When ordered SnGe₀.₅Si₁.₅N₄ (Pm) is calculated with WC (remark: doubtful: it includes the strain energy of another functional's geometry), the energy of mixing from Sn3Si3N8 and Ge3Si3N8 in the Pm structure is 18.94 meV/atom.
We ran r2SCAN meta-GGA on a neutral iridium-site vacancy (VIr) in IrCuAl₄ (I422) (vs. pure elements, 24 atoms/cell) and found that its formation energy is 2.87 eV.
We ran DFT (PBE) on Ni2GeSi (Pmn21) (remark: without LO-TO splitting) and found that its highest zone-center phonon frequency is 379 cm⁻¹.
When the SnSeS(110) surface (Imma) (13.5 Å thick film) is calculated with DFT-LDA, the calculated band gap is 0.34 eV. When SnSeS (alloy, P-3m1) is measured, the band gap is 1.59 eV (nanostructure, diffuse reflectance).
When Cl substituting for Se (site 1 of 2) in WSeS (P-6m2) (25% Cl) is calculated with DFT (PBEsol) (remark: doubtful), the net spin moment of the cell is 0.011 μB and the largest spin moment on one atom is 0.009 μB.
When the AuPS₄(100) surface (I4̄) (6.6 Å thick film) is calculated with DFT (PBEsol), the electron affinity is 4.97 eV.
When the Au₂InSn(100) surface (Pmn2₁) (8.1 Å thick film) is calculated with DFT (PBEsol) (remark: doubtful), the density of states within about 0.2 eV of the Fermi level is 0.352 states/eV per atom.
When Bi2Nb2TeSe7 (Pm) is calculated with PBE+D3(BJ) (remark: doubtful: the cell and its end members may not have kept one structure), the energy of mixing from BiNbTe4 and BiNbSe4 in the Pmn21 structure is 1.843 meV/atom.
We ran PBE+D3(BJ) on In substituting for Mo (site 1 of 3) in NbMo3S8 (Pmm2) (1 in 6) and found that its density of states within about 0.4 eV of the Fermi level is 0.491 states/eV per atom.
We ran DFT (PBE) on a tellurium substitutional on iodine (TeI) (8-fold site) in Li₄PbSe₂I₂ (P4/mmm) (substituted fraction x = 1/8) and found that its lattice constant a is 4.711 Å, its lattice constant c is 11.35 Å, its mean distance from the doped site to its 8 nearest neighbours is 2.854 Å and its change in volume per atom is -1.158 %.
When the (001) surface of Ca2Sn (Pnma) (4.8 Å film) is calculated with PBE+D3(BJ), the work function is 2.43 eV.
When the TiPtSi₂(100) surface (Pmn2₁) (4.0 Å thick film) is calculated with DFT (PBEsol), the mean distance to the nearest neighbour is 2.442 Å, the distance between the film's outermost nuclei is 2.269 Å and the shortest distance between two atoms is 2.405 Å.